{"compound": "Co2Al5", "space_group": "P6_3/mmc", "method": "revTPSS", "magnetic moment [Bohr magnetons per atom]": 0.00}
{"compound": "Y2Ir2Al", "space_group": "Immm", "system": "(013) face", "method": "DFT (LDA)", "γ_surf [J/m^2]": 1.63}
{"compound": "ZnBeSi2N4", "space_group": "I-4", "system": "(100) face", "method": "DFT (r2SCAN)", "remark": "on (100), next to Si and Zn", "H2 dissociated-state energy with the fragments next to each other (r2SCAN meta-GGA) [eV]": -0.75}
{"compound": "Pd3Pt2", "space_group": "I4/mmm", "method": "DFT-PBEsol", "atomic volume [Å³ per atom]": 14.7}
{"compound": "Ca3Ga2Sn2", "space_group": "Immm", "system": "boron interstitial defect", "method": "DFT (r2SCAN)", "binding energy (BE) of one additional B atom [eV]": -1.92, "volume occupied by a single inserted B atom [Å³]": 6.1, "Δμ_tot of the cell upon incorporation of a single B atom [μ_B]": 0.98}
{"compound": "Fe5CoGa2", "space_group": "Pbam", "system": "(041) surface", "method": "DFT (r2SCAN)", "adsorption energy E_ads of O at the r2SCAN level [eV]": -0.644}
{"compound": "CdGa4Sb4Te", "space_group": "R3m", "method": "HSE06+D3", "atomic volume [Å³ per atom]": 28.7}
{"compound": "Pd3Se2", "space_group": "R32", "system": "(10-11) face, sites: 1", "method": "RPA, on RPBE's structures", "adsorption energy ΔE_ads of O at the random-phase approximation (RPA) level [eV]": 2.06}
{"compound": "Sm2(CN2)3", "space_group": "C2/m", "method": "hybrid DFT (HSE06)", "remark": "4f levels left out", "calculated band-gap energy [eV]": 3.57}
{"compound": "ordered ZnTe0.2Se0.8", "space_group": "I-4m2", "system": "neutral missing selenium atom, Se-rich conditions", "method": "DFT (r2SCAN)", "formation enthalpy [eV]": 3.84}
{"compound": "Nb4Ru", "space_group": "R-3m", "system": "(11-20) face", "method": "DFT (r2SCAN)", "γ_surf [J/m^2]": 2.48}
{"compound": "Hg8Zn3RhSe12", "space_group": "P1", "method": "r2SCAN+rVV10", "G [GPa]": 16, "Young's modulus of elasticity [GPa]": 45}
{"compound": "WTe2", "space_group": "Pmn21", "lab value": "density = 9.44 g/cm³ (orthorhombic)", "method": "r2SCAN+rVV10", "mass density [g/cm^3]": 9.23, "ΔE vs. competing phases [meV per atom]": -72, "cohesive energy per atom [eV/atom]": 4.58, "total density of states (TDOS) at E_F [per eV per atom]": 0.13}
{"compound": "Pr2Mn3Cu9As7", "space_group": "P-6", "method": "DFT (r2SCAN)", "G [GPa]": 45, "Young's modulus of elasticity [GPa]": 118}
{"compound": "Cu2NiO3", "space_group": "Pmmn", "method": "DFT (r2SCAN)", "maximum magnetic moment on an individual atom [μ_B]": 1.57, "μ_0M [T]": 0.00, "lowest energy among non-FM spin configurations, referenced to FM [meV per magnetic atom]": -105}
{"compound": "monoclinic Pt3Si", "system": "lithium interstitial defect", "method": "DFT (r2SCAN)", "remark": "with the framework broken", "binding energy (BE) of one additional Li atom [eV]": -0.92}
{"compound": "CrO(PO4)", "space_group": "P4/n", "system": "(001) face", "method": "r2SCAN+rVV10", "valence band maximum below the vacuum level [eV]": 7.66}
{"compound": "α-CdP2", "lab value": "density = 4.19 g/cm³ (α, single crystal, directly measured density); CdP2 (P43212): band gap = 2.06 eV (single crystal, 300 K); CdP2 (phase not stated): band gap = 1.93 eV (approximate)", "method": "hybrid DFT (HSE06)", "calculated min. direct gap [eV]": 2.41, "calculated E_g (with SOC) [eV]": 2.11, "mass density [g/cm^3]": 4.11, "ΔE vs. competing phases [meV per atom]": -58}
{"compound": "La3Mg2", "space_group": "I4/mmm", "method": "optB86b-vdW", "magnetic moment [Bohr magnetons per atom]": 0.00}
{"compound": "Fe3In", "space_group": "Pm-3m", "method": "DFT (r2SCAN)", "magnetic moment [Bohr magnetons per atom]": 1.94}
{"compound": "CsSbI4", "space_group": "C2/c", "method": "r2SCAN+rVV10", "G [GPa]": 5, "Young's modulus of elasticity [GPa]": 13}
{"compound": "RuSn", "space_group": "Pm-3m", "system": "(211) face", "method": "DFT (r2SCAN)", "E_vac − E_F [eV]": 4.56}
{"compound": "Ag2SnSe2S", "space_group": "Cmc2_1", "method": "HSE06+D3", "atomic volume [Å³ per atom]": 25.4}
{"compound": "SrNi4P3", "space_group": "P4/mmm", "method": "DFT (r2SCAN)", "ΔH_f [eV/atom]": -0.73}